First-principles data

r2SCAN+D3(BJ) predicts that C4H6N6O3 (C2/c, no. 15) (remark: doubtful) has a length of lattice vector c of 6.893 Å. Experiment gives it a = 12.844, b = 8.919, c = 6.988 Å (100 K, X-ray diffraction, on the paper's own axes).

r2SCAN meta-GGA gives CrCo2PdN (P4/mmm) (remark: doubtful: two programs disagree under PBEsol) a length of lattice vector c of 3.935 Å, a distance from chromium to the closest atom in its first coordination shell of 1.967 Å and a maximum first-shell bond length around chromium of 1.967 Å.

r2SCAN meta-GGA gives Pd2Ta3 (I4/mmm, no. 139) (+1.5% (100) biaxial strain) a length of lattice vector c of 15.72 Å, a ρ of 14.88 g/cm^3, an average distance from each atom to its closest neighbor of 2.747 Å, a distance from palladium to the closest atom in its first coordination shell of 2.717 Å, a maximum first-shell bond length around palladium of 3.338 Å and a relative change in the (100) interplanar spacing of -2.275 %.

r2SCAN meta-GGA predicts that BiCu2AgF8 (I-4, no. 82) (ε_[110] = -3.6%, uniaxial) (remark: doubtful) has a length of lattice vector c of 10.55 Å, an average distance from each atom to its closest neighbor of 1.975 Å, a distance from copper to the closest atom in its first coordination shell of 1.895 Å, a maximum first-shell bond length around copper of 1.924 Å and an average strain perpendicular to the loading direction of 1.818 %.

r2SCAN meta-GGA predicts that Ga2V6C (I4/mmm, no. 139) (-1.5% (100) biaxial strain) has a length of lattice vector c of 6.838 Å, a ρ of 6.624 g/cm^3, an average distance from each atom to its closest neighbor of 2.150 Å, a distance from carbon to the closest atom in its first coordination shell of 1.954 Å and a maximum first-shell bond length around carbon of 2.043 Å.